Q: What does LDA give for a neutral V_Zr center (site 1 of 2) in Zr4CrN5 (Immm) (periodic cell with 30 atoms) (remark: doubtful: the run may have ended in a false, metastable or unconverged electronic or spin state)?
A: The electronic DOS in a window of about ±0.4 eV centered on the Fermi energy is 0.615 states/eV per atom, the total magnetic moment per cell is 0.015 μB and the maximum atom-resolved spin moment is 0.015 μB.

Task: estimate the PBE result for Li2Sn5 (100) (P4/mbm) (film thickness 5.1 Å).
Answer: E_surf 0.5 J m-2

Task: estimate the PBEsol result for ordered GaAs0.8Sb0.2 (Imm2) (remark: without LO-TO splitting).
Answer: highest Γ-point phonon frequency 266 cm^-1

Task: estimate the HSE06 result for TaVO5 (P21/m).
Answer: calculated energy band gap 3.0 eV

Q: What does PBEsol give for a Ga_Zn center (site 1 of 3) in Hg2Zn3S2Te3 (Cm) (1/9 substitution)?
A: The lattice parameter a is 7.340 Å, the b is 4.237 Å, the length of lattice vector c is 17.66 Å, the ⟨dNN⟩ (dopant site, 4-fold coordination) is 2.671 Å and the relative change in volume per atom is 0.943 %.

Task: estimate the PBEsol result for a neutral V_Mo center (next to 6 N) in Nb2Mo2CN3 (P3m1) (periodic cell with 32 atoms).
Answer: electronic DOS in a window of about ±0.4 eV centered on the Fermi energy 0.363 states/eV per atom

Task: estimate the PBE result for I substituting for Te in a sheet of TiSeTe (1 in 12).
Answer: lattice parameter a 3.667 Å, distance between the outermost atomic planes 3.284 Å, ⟨dNN⟩ (dopant site, 3-fold coordination) 2.893 Å and relative change in area per atom 0.589 %

Q: What does PBEsol give for Ta6NbRu5Cu2 (Pm)?
A: The lattice parameter a is 6.783 Å, the b is 3.036 Å and the length of lattice vector c is 10.71 Å.

Q: What does PBEsol give for ordered In0.6Ga0.4Sb (100) (C2) (film thickness 15.1 Å)?
A: The E_surf is 0.6 J m-2.

Task: estimate the PBE+D3(BJ) result for a two-dimensional structure of InS (R3m) (4-layer stack) (remark: doubtful).
Answer: electron affinity (EA) 4.8 eV

Task: estimate the rev-vdW-DF2 result for ICl3F12 (Cm).
Answer: E_mix (ref. IF3 and ClF3, both Cmc21) 6.895 meV atom⁻¹ and hole effective mass (harmonic mean over directions) 3.345 m0

Task: estimate the r2SCAN result for a (110)-oriented film of CeTe (≈8 Å thick, Ce → Bi substitution at the outermost Ce sites).
Answer: workfunction 4.3 eV

Q: What does PBEsol give for PbCdHgSeTe2 (Cm)?
A: The electron band mass is 0.21 m0.

Task: estimate the PBE result for Zn2SSe (P63mc).
Answer: E_f -0.8 eV per atom

Task: estimate the PBE+D3(BJ) result for a neutral V_Te center (site 1 of 4) in HfSTe (P3m1) (36-atom cell, μi = μi(pure element)).
Answer: E_form 2.9 eV

Task: estimate the PBEsol result for the (010) surface of W3Mo (Immm) (8.9 Å film).
Answer: E_surf 3.5 J m-2

Q: What does MACE-MPA-0 (machine-learned potential) give for In7AlP2As6 (Pm)?
A: The compression modulus is 59 GPa.

Q: What does r2SCAN give for a sheet of Pt3Se4S2 (remark: doubtful: it includes the strain energy of another functional's geometry)?
A: The mixing energy relative to isostructural PtSe2 and PtS2 sheets is 3.841 meV atom⁻¹.

Task: estimate the r2SCAN+SOC result for the (11-20) surface of ZnSnAsSb (R3m) (4.3 Å film).
Answer: calculated energy band gap 0.8 eV

Task: estimate the PBEsol result for ordered Mg0.75Zn0.25O (11-20) (R-3m) (film thickness 7.5 Å).
Answer: ionization energy 4.7 eV

Task: estimate the MACE-MPA-0 (machine-learned potential) result for the (100) surface of YNi2B2C (I4/mmm) (7.0 Å film).
Answer: E_surf 1.9 J m-2

Q: What does PBE give for PbSiGe2 (Pmn21)?
A: The lattice parameter a is 4.195 Å, the b is 8.515 Å, the length of lattice vector c is 6.040 Å, the ρ is 5.857 g cm⁻³, the avg. NN distance rNN is 2.507 Å and the min. internuclear distance is 2.427 Å.

Measurements on CdTeMoO6 (P-421m) find a volume of 14.07 Å³/atom (293 K, diffraction).
Task: estimate the rev-vdW-DF2 result for CdTeMoO6 (P-421m).
Answer: V/N 14 Å³/atom

Q: What does PBE give for SnSi2Ge3 (010) (Imm2) (18.2 Å film with H-terminated surfaces) (remark: doubtful: it includes the strain energy of another functional's geometry)?
A: The excess energy per unit surface area vs. the bulk and free H2 molecules is 0.244 J m-2.